* V5W3O20 (P-1): r2SCAN+U shear modulus μ 51.5 GPa, E-modulus 135 GPa, Poisson's ratio 0.31, density 5.27 g/cc, inverse volume compressibility 109 GPa, universal anisotropy index A^U 0.84; vs lab value: V5W3O20 (monoclinic, R-Nb2O5 type, C2/m): density = 5.21 g/cm³ (X-ray density)
* C8H6ClN3O2S4 (P-1): r2SCAN with spin–orbit coupling r2SCAN+SOC band gap 1.61 eV
* LaNi2Ga2 (Fddd): r²SCAN Fermi-level DOS projected onto La 5d orbitals (per eV per La atom) 0.88, Fermi-level DOS projected onto La 4f orbitals (per eV per La atom) 0.087, Fermi-level DOS projected onto Ni 3d orbitals (per eV per Ni atom) 0.61, Fermi-level DOS projected onto Ga 4s orbitals (per eV per Ga atom) 0.043, Fermi-level DOS projected onto Ga 4p orbitals (per eV per Ga atom) 0.49
* Na2SrCeBr8 (P2/m): r2SCAN+rVV10 per-atom electron population of the occupied Ce(5d) states 2.0, per-atom electron population of the occupied Ce(4f) states 1.0, Ce 4f-band center vs. VBM (occupied states) -1.44 eV, per-atom electron population of the occupied Br(4p) states 5.5, Br 4p-band center vs. VBM (occupied states) -1.56 eV
* ganomalite (Ca5Pb9MnSi9O33): r2SCAN+U J_s 0.069 T
* (H3O)HSO4 (P2_12_12_1): r2SCAN+rVV10 calculated direct band gap 6.68 eV
* Cu2Ge(PO4)2(OH)2·4H2O (P2_1/c): r2SCAN+U mean atomic volume 9.2 Å³ per atom; vs lab value: volume = 9.24 Å³/atom (291 K, diffraction)
* TlTi5Se8 (C2/m): r²SCAN avg. Bader charge (Tl) 0.66 e, avg. Bader charge (Ti) 1.58 e, avg. Bader charge (Se) -1.07 e
* UNiSb2 (P4/nmm): r²SCAN per-atom electron population of the occupied U(6d) states 2.9, per-atom electron population of the occupied U(5f) states 3.0, occupied U 5f band center relative to the Fermi level -0.93 eV, per-atom electron population of the occupied Ni(3d) states 8.9, occupied Ni 3d band center relative to the Fermi level -1.90 eV, per-atom electron population of the occupied Sb(5s) states 1.5
* ordered BaGa2.5Al1.5 (P-4m2): r²SCAN NN Ga–Al separation 2.63 Å, closest Ga–Ga contact distance 2.68 Å, closest Al–Al contact distance 2.70 Å, NN Ba–Ga separation 3.47 Å
* La2SbN (P4/nmm): r2SCAN+rVV10 worst-axis resistivity scaling figure of merit ρ_0 × λ 583 ×10⁻¹⁶ Ω m²
* LiBiNpS4 (Imma): r2SCAN+rVV10 per-atom electron population of the occupied S(3p) states 4.6, S 3p-band center vs. VBM (occupied states) -2.48 eV
* Sr8Mg (I4/mmm): r²SCAN imaginary part of the interband dielectric function at 0.5 eV 68, imaginary part of the interband dielectric function at 0.75 eV 33, imaginary part of the interband dielectric function at 1 eV 21, imaginary part of the interband dielectric function at 1.25 eV 15, imaginary part of the interband dielectric function at 1.5 eV 11, imaginary part of the interband dielectric function at 2 eV 5.8
* MnPd5S (P4/mmm): r²SCAN B_0 156 GPa
* FeInF6 (R-3): r2SCAN+U elastic modulus c11 52.3 GPa, elastic modulus c12 -15.3 GPa, elastic modulus c13 24.0 GPa, elastic modulus c33 86.4 GPa, elastic modulus c44 49.0 GPa, elastic modulus c14 -23.3 GPa
* AuSiTe (C2/m): r2SCAN+rVV10 per-atom electron population of the occupied Te(5p) states 4.2, occupied Te 5p band center relative to the Fermi level -3.34 eV
* Ru(HF2)F4 (P-1): r2SCAN+rVV10 shifted to the HSE06 gap refractive index in the long-wavelength limit 1.76, high-frequency dielectric constant ε_∞ 3.10, real part of the complex refractive index at 589 nm 1.81, birefringence Δn at long wavelengths 0.247, birefringence (λ = 589 nm) 0.287, Abbe no. 17
* NiCoAsO6 (P-31c): r2SCAN+U density 5.65 g/cc
* CaLaPt10Sb2 (R-3): r²SCAN mean atomic volume 18.6 Å³ per atom
* PdAuZn6 (P4/mmm): r²SCAN ratio of absorption cross-section to particle volume for a small sphere suspended in water at wavelengths of 400 to 700 nm 15 μm²/μm³, ratio of absorption cross-section to particle volume for a small sphere suspended in water at wavelengths of 700 to 1350 nm 2.4 μm²/μm³
* KTl2MgF5 (Immm): r²SCAN electric field gradient V_zz at Mg -0.22 ×10²¹ V/m², asymmetry parameter of the electric field gradient at Mg 0.43, magnitude of the Mg quadrupole coupling constant 1.05 MHz, highest ν_NQR(Mg) 0.305 MHz
* FeRh2Se4 (C2/m): HSE06 calculated direct band gap 1.06 eV
* Sc6Co2Si (Immm): r²SCAN reflectivity for light of wavelength 450 nm 55 %, reflectivity for light of wavelength 550 nm 54 %, reflectivity for light of wavelength 633 nm 54 %, reflectivity for light of wavelength 650 nm 55 %
* Ta2Ni9Al (P4/mmm): r²SCAN calculated SOC-corrected band gap 0.00 eV
* TbPtGe2 (Immm): r²SCAN color coordinate L* 75, a* coordinate in CIELAB color space 0.00, yellowness (b*) 1, chroma C* 1
* RbK2VSe4 (I-42m): r2SCAN+rVV10 per-atom electron population of the occupied Rb(4p) states 6.0, Rb 4p-band center vs. VBM (occupied states) -10.49 eV, per-atom electron population of the occupied K(3p) states 6.0, K 3p-band center vs. VBM (occupied states) -13.41 eV, per-atom electron population of the occupied V(3d) states 3.7, V 3d-band center vs. VBM (occupied states) -1.96 eV
* RhVO4 (Cmcm): r²SCAN Pugh's ductility index (B/G) 1.91, compressional wave velocity 6.01 km s⁻¹, speed of sound (transverse waves) 3.33 km s⁻¹, average sound velocity 3.71 km s⁻¹, Θ_D 483 K, theoretical minimum κ_L 1.3 W/m·K
* CaMg3Ga (P2_1/m): r²SCAN NN Mg–Ga separation 2.76 Å, NN Ca–Ga separation 3.14 Å
* SrAg2SnSe2S2 (C2): r2SCAN+rVV10 hole effective mass m_h* at 6° from the (001) normal 0.28 m_e, hole band mass in a direction inclined at 6° to [100] 0.35 m_e, hole effective mass along b 1.0 m_e
* CdPaPuO6 (P4_2nm): HSE06 calculated direct band gap 3.01 eV
* GeAs (I4mm): r²SCAN occupied As 4p band center relative to the Fermi level -3.71 eV
* CaYNi (C2/m): r²SCAN mean atomic volume 27.0 Å³ per atom